- SiGeO4 in I41md, uniaxial strain ε = +1% along [001]: r²SCAN calculated lowest direct band-gap energy E_dir 3.898 eV
- β-BiI, uniaxial strain ε = +0.75% along [100]: PBE+D3(BJ) atomic volume 39.5 Å³/atom [experimental value: unstrained BiI (C2/m): volume 39.78 Å³/atom (diffraction)]
- BaSrHf2Au4Bi4 in R3m: GGA-PBE near-Fermi-level density of states (DOS, window half-width ≈ 0.4 eV) 0.488 states/eV per atom
- Cu2GaAlO4 in P-3m1: GGA-PBEsol polycrystalline shear modulus in the Voigt-Reuss-Hill approximation 70.62 GPa, polycrystalline Young's modulus (Hill) 186.6 GPa, C11 267.8 GPa, C12 82.43 GPa, C13 102.4 GPa
- TiWO5 in Pm, under an applied pressure of 2.5 GPa: GGA-PBEsol atomic volume 11.7 Å³/atom
- K2HF in P4/mmm, +1% (110) biaxial strain: GW (G0W0@PBE) calculated lowest direct band-gap energy E_dir 7.221 eV
- Sr2PdAu3Ge4 in Ibam, Ibam order with 50% unlike pairs: PET-OMat-S (machine-learned potential) polycrystalline shear modulus in the Voigt-Reuss-Hill approximation 22.16 GPa, polycrystalline Young's modulus (Hill) 59.88 GPa, highest Gamma-point phonon wavenumber of the calculated cell 193.1 cm^-1, configurational energy (C222 ordering taken as zero) -0.330 meV/atom, Poisson's ratio (Voigt–Reuss–Hill average) 0.351, longitudinal sound speed in the polycrystalline material 3.295 km s⁻¹
- ScZnInO4 in R3m: LDA formation energy per atom -2.45 eV atom⁻¹
- Na3PS4 in P-421c: LDA atomic volume 19.7 Å³/atom [experimental value: volume 21.44 Å³/atom (300 K, diffraction)]
- CsCl-type ScRu, +1.5% (001) biaxial strain: PW91 near-Fermi-level density of states (DOS, window half-width ≈ 0.2 eV) 0.962 states/eV per atom, Fermi velocity averaged over the Fermi surface 4.946 10⁵ m/s
- Hf5CB4 in R-3m: MACE-MPA-0 (machine-learned potential) polycrystalline shear modulus in the Voigt-Reuss-Hill approximation 98.42 GPa, polycrystalline Young's modulus (Hill) 251.9 GPa, C11 305.5 GPa, C12 106.7 GPa, C13 149.2 GPa, C33 296.5 GPa
- Sr2ZrSnO6 in P4/mbm: GGA-PBE formation energy per atom -2.77 eV atom⁻¹
- TiFe in Pm-3m, +1.2% biaxial strain in the (001) plane: GGA-PBE near-Fermi-level density of states (DOS, window half-width ≈ 0.2 eV) 0.300 states/eV per atom, Fermi velocity averaged over the Fermi surface 4.387 10⁵ m/s, elastic strain energy 5.022 meV/atom, mean biaxial stress (tension positive) 5.068 GPa
- Al3InP4 in P-43m, +1% biaxial strain in the (001) plane, other dimensions held: GGA-PBEsol hole eff. mass (directional harmonic avg.) 0.341 mₑ, elastic strain energy 2.320 meV/atom, mean biaxial stress (tension positive) 1.732 GPa
- Mg2AsBr in R-3m, -0.5% (10-10) biaxial strain: LDA (remark: doubtful: the cell isn't fully relaxed) elastic strain energy 0.453 meV/atom, mean biaxial stress (tension positive) -0.540 GPa
- InSe, 2D slab: PW91 CBM effective mass 0.18 mₑ